DFT results

r²SCAN+U predicts that titanium tungsten oxide (TiW2O6) [Pbcn] has an average volume per atom of 11.2 Å3/atom. HSE06 predicts that V2ReO7 [Pa-3] has an average volume per atom of 16.1 Å3/atom. r²SCAN gives Pd5C3Bi [Cm] an average volume per atom of 14.2 Å3/atom. r²SCAN gives graphitic zinc oxide an average volume per atom of 11.3 Å3/atom. When ZnO (P63mc) is measured, the volume is 11.90 Å³/atom (293 K, diffraction). r²SCAN predicts that Cu3MoO6 [P-1] has an average volume per atom of 11.7 Å3/atom. r²SCAN+rVV10 predicts that HoCCl6 [P-1] has an average volume per atom of 24.3 Å3/atom. r²SCAN gives Mn2Al9 [P21/c] an average volume per atom of 14.8 Å3/atom. r²SCAN+U+rVV10 gives tin vanadium oxide (Sn3VO5) [P21/c] an average volume per atom of 15.5 Å3/atom. r²SCAN+U+rVV10 gives Cu2CoSbO5 [C2] an average volume per atom of 11.4 Å3/atom. r²SCAN predicts that the Zr-Co-Zn compound Zr3CoZn [P4/mmm] has an average volume per atom of 18.7 Å3/atom. r²SCAN predicts that SrAgAl [C2/m] has an average volume per atom of 25.4 Å3/atom. HSE06 gives Ra4AcThMo2O12 [Cc] an average volume per atom of 17.1 Å3/atom. HSE06+D3 predicts that CoHfS3 [P-3m1] has an average volume per atom of 20.4 Å3/atom. r²SCAN+rVV10 gives YMoSbO7 [P21/c] an average volume per atom of 12.4 Å3/atom. r²SCAN+U gives ZnNi2GeO5 [C2/c] an average volume per atom of 10.1 Å3/atom. r²SCAN+rVV10 predicts that AgGaTeS [Cc] has an average volume per atom of 25.3 Å3/atom. r²SCAN+rVV10 predicts that FeScSe3 [I41/amd] has an average volume per atom of 23.4 Å3/atom. r²SCAN predicts that barium oxide (BaO) [Amm2] has an average volume per atom of 29.9 Å3/atom. r²SCAN+rVV10 predicts that strontium gallium bismuth antimonide (SrGa4Bi2Sb2) [P-3m1] has an average volume per atom of 30.2 Å3/atom. r²SCAN gives LiMnAl2 [Fm-3m] an average volume per atom of 14.3 Å3/atom. r²SCAN predicts that ZrTiVMn2Ni [Cm] has an average volume per atom of 15.0 Å3/atom. r²SCAN+rVV10 predicts that Ca4HfSi4O14·5H2O [P1] has an average volume per atom of 10.0 Å3/atom. r²SCAN predicts that MgMoO [Cm] (no spin) has an average volume per atom of 11.6 Å3/atom. r²SCAN predicts that cadmium zinc sulfide (CdZn2S3) [Cc] has an average volume per atom of 21.3 Å3/atom.